r2SCAN, against HSE06's band edges run on Ba4Ti3O10 [Fmm2, no. 42], S in an interstitial position (S_i) finished: defect's donor level, below the conduction-band bottom = 2.32 eV, defect's deepest level, from the nearer band edge = 1.52 eV
hybrid DFT (HSE06) run on NaErP2S6 [P-1, no. 2] (remark: 4f levels left out) finished: calculated least direct gap = 3.57 eV, calculated band gap with spin-orbit coupling = 3.54 eV
DFT (r2SCAN) run on Hf2CoPd [C2/m] finished: density = 12.72 g/cm³, energy above competing phases = 18 meV/atom, cohesive energy = 5.92 eV/atom, states at Fermi level = 0.44 per eV per atom
r2SCAN+U run on LiNiNbO4 [P4_122, no. 91] finished: bulk modulus = 110 GPa
DFT (r2SCAN) run on MnCo8 [I4/mmm, no. 139], single gold impurity atom finished: heat of solution of Au = 0.57 eV, heat of solution of Au at saturation = 0.81 eV, change of volume by one atom of Au = 4.0 Å³
hybrid DFT (HSE06) run on Bi2SeS2 [Pnma] finished: calculated band gap = 1.46 eV
DFT-PBEsol run on LiBa4CaSi8B4O28 [Fmm2] finished: energy of formation = -2.85 eV per atom
hybrid DFT (HSE06) run on Mo2SeS3 [P3m1, no. 156] finished: calculated band gap = 1.16 eV [experimental value: Mo2SeS3 (alloy, P63/mmc): optical gap = 1.79 eV (1 layer, photoluminescence)]
DFT (LDA) run on Ti3GaC2 [P6_3/mmc, no. 194], O in an interstitial position (O_i) finished: binding energy of one added O atom = 3.22 eV, volume that one added O atom takes up = 10.3 Å³, change of the cell's net moment with one O atom added = 0.00 μB
DFT (r2SCAN) run on CaLaMgTaO6 [Pc, no. 7] finished: density = 6.47 g/cm³, energy above competing phases = -23 meV/atom, cohesive energy = 6.67 eV/atom
hybrid DFT (HSE06) run on LiMgAlF6 [P321, no. 150] finished: calculated least direct gap = 10.38 eV
DFT (r2SCAN) run on Cu4Ge [I4/m, no. 87], (231)-oriented surface finished: work function = 4.80 eV
an optimally tuned hybrid with spin-orbit coupling run on monoclinic wolframite ScNbO4 finished: calculated band gap = 5.65 eV [experimental value: band gap = 4.8 eV (monoclinic wolframite-type, powder, UV-vis diffuse reflectance)]
DFT (r2SCAN) run on AgRhS2 [P21/m], neutral S vacancy finished: change of the net moment by a vacancy = 0.00 μB
a search for surface states (r2SCAN+rVV10) run on Cu2MgSiS4 [Pmn2_1, no. 31], face: (0 1 0), atoms: as cut finished: calculated part of the gap that surface states fill = 0.24 eV, calculated reach of filled surface states into the gap = 0.00 eV, calculated reach of empty surface states into the gap = 0.23 eV
hybrid DFT (HSE06) run on LaTiO2N [I2_12_12_1, no. 24] finished: calculated least direct gap = 2.35 eV, density = 6.36 g/cm³, energy above competing phases = 22 meV/atom
DFT (r2SCAN) run on Mo4Co2C [Fd-3m, no. 227], (100)-oriented surface finished: surface energy = 3.32 J/m²
DFT (r2SCAN) run on MgNiIn [Fddd, no. 70], (010)-oriented surface, spin-unpolarized finished: surface energy = 1.18 J/m²
r2SCAN+rVV10 run on Lu2O2S [P-3m1, no. 164], (01-11)-oriented surface finished: semilocal electron affinity = 2.28 eV, semilocal ionisation energy = 5.72 eV
DFT (r2SCAN) run on Ta5Nb5Mo2 [C2/m, no. 12], (311)-oriented surface finished: surface energy = 2.48 J/m²
RPA, on RPBE's structures run on L12 ZrIr3 [Pm-3m], (111) surface finished: adsorption energy of CO in the RPA = -1.86 eV
HSEsol run on Ag8Ga7BTe8S8 [P1, no. 1] finished: net moment = 0.00 μB per atom
the study of adsorption in HSE06+D4 (starting from r2SCAN's structures) run on Y2Ge2O7 [C2/m, no. 12], (110)-oriented surface finished: adsorption energy of OH by HSE06+D4 = 1.88 eV
DFT (r2SCAN) run on Ag2MgGeSe2S2 [C2] finished: energy of formation = -0.58 eV per atom
DFT (r2SCAN) run on MgAg2Cd2 [C2/m], (11-2) surface finished: adsorption energy of whole CO2 in r2SCAN = -0.57 eV
first-order quasi-harmonic phonons in HSE06 (with r2SCAN's k-mesh correction) run on CsErZnTe3 [Cmcm, no. 63] finished: share of the positive part of the expansion at 300 K that modes with a negative Grüneisen parameter cancel, by HSE06 = 0.00 %, thermal expansion along a at 300 K by HSE06 = 15.9 10⁻⁶/K, thermal expansion along b at 300 K by HSE06 = 40.0 10⁻⁶/K, thermal expansion along c at 300 K by HSE06 = 15.7 10⁻⁶/K, lowest thermal expansion in any direction at 300 K by HSE06 = 15.7 10⁻⁶/K, highest thermal expansion in any direction at 300 K by HSE06 = 40.0 10⁻⁶/K
DFT (r2SCAN) run on Ta6Co16Si7 G phase (remark: the magnetic order is undecided) finished: largest atomic moment = 1.11 μB, magnetisation = 0.00 T, size of the spin polarisation at Fermi level = 0.00 %, lead of parallel spins over the best other order = -9 meV per magnetic atom
r2SCANh run on SrLa7Ti8Sb8O48 [C2, no. 5] finished: density = 5.41 g/cm³
DFT (r2SCAN) run on HoTaO4 [P2/c, no. 13] finished: bulk modulus = 164 GPa
HSE06+D3 run on MgTeO4 [P2_1/c, no. 14] finished: calculated least direct gap = 3.61 eV, calculated band gap with spin-orbit coupling = 3.62 eV, density = 5.52 g/cm³, energy above competing phases = -53 meV/atom
r2SCAN+rVV10 run on La5Au2As [Pbam, no. 55] finished: volume = 30.4 Å³ per atom
DFT (r2SCAN) run on Heusler ScPd2Al, (110)-oriented surface (remark: on (110), C next to Sc, H to Pd and Sc) finished: barrier to splitting adsorbed CH4 in r2SCAN = 1.19 eV, barrier to splitting gaseous CH4 in r2SCAN = 0.925 eV, transition-state energy for splitting CH4 in r2SCAN = 0.92 eV